## WHfO5 (I4mm)
GGA-PBEsol results
volume per atom: 19.2 Å³ per atom

## anti-CdI2-type W2C, -0.8% isotropic strain within the (0001) plane
GGA-PBEsol results
volume per atom: 12.2 Å³ per atom

## Ga2Al2P3As (Amm2), +1.2% uniaxial strain along [010]
GFN1-xTB (tight binding) results
volume per atom: 22.2 Å³ per atom

## Sr2ScNbO6 (P4/mmm)
MACE-MPA-0 (machine-learned potential) results
volume per atom: 13.8 Å³ per atom

## GeSc2TiO6 (R3), +1% biaxial strain in the (0001) plane
PET-OMAD-S+D3(BJ) (machine-learned potential) results
volume per atom: 11.5 Å³ per atom

## InAl3N4 (Cm)
PET-OMat-S+D3(BJ) (machine-learned potential) results
volume per atom: 11.6 Å³ per atom

## In4C2Ge (R3m)
LDA results
volume per atom: 19.6 Å³ per atom

## Na2PtO2 (Immm), +1% uniaxial strain along [001]
GGA-PBE results
volume per atom: 14.2 Å³ per atom
experimental value: unstrained Na2PtO2 (Immm): volume 13.71 Å³/atom (diffraction)